| formula | space group | case | functional | remark | result | observed |
|---|---|---|---|---|---|---|
| BaPbTiSnO6 | Aem2 | - | LAK | doubtful: it includes the strain energy of another functional's geometry | E_f -2.55 eV per atom | - |
| cubic perovskite PbSnO3 | Pm-3m | - | LAK | - | VRH Poisson's ratio 0.270; v_L (polycrystal) 5.697 km s⁻¹; polycrystalline shear wave velocity 3.196 km s⁻¹; θ_D^el 441.8 K | - |
| molybdenum mononitride | P6_3/mmc | - | r²SCAN+rVV10 | - | calculated band-gap energy 0.00 eV | MoN (P63mc): band gap = 0 eV (a metal, no gap) |
| GeZrO3 | I4/m | at 0.5 GPa | HSE06@PBE | - | calculated band-gap energy 3.18 eV | - |
| CrVS4 | P-6m2 | shear strain of +4.5% between the [11-20] and [0001] directions | PBE+D3(BJ) | - | calculated band-gap energy 0.00 eV | - |
| Al3Te4 | Fd-3m | with the lattice vectors of In3Te4 | PET-MAD-S 1.6 (machine-learned potential) | without LO-TO splitting | highest optical phonon frequency at Γ 249 cm⁻¹ | - |
| TiNbN2 | P4/mmm | -1.6% strain applied along the [001] axis | PBE | doubtful: the k-mesh, or the interpolation on it, may be too coarse | electronic density of states near the Fermi level (within about 0.2 eV) 0.475 states/eV per atom; average v_F 7.502 10⁵ m/s | - |
| Sc4InN5 | Immm | +2.4% strain applied along the [001] axis | PBEsol | - | volume 11.6 A^3/atom | - |
| ZrSe2 | - | sheet | RPBE | - | in-plane ⟨Y_2D⟩ 62.09 N/m | - |
| MgCuO2 | Amm2 | - | HSE06 | - | calculated band-gap energy 0.00 eV | - |
| Cd4S2TeSe | P4mm | - | LDA | doubtful: it includes the strain energy of another functional's geometry | E_f -0.38 eV per atom | - |
| zirconium silicate | P4/mmm | - | PBE | - | E_f -2.25 eV per atom | ZrSiO4 (tetragonal, I41/amd): formation enthalpy = -486.4 kcal/mol (298 K) |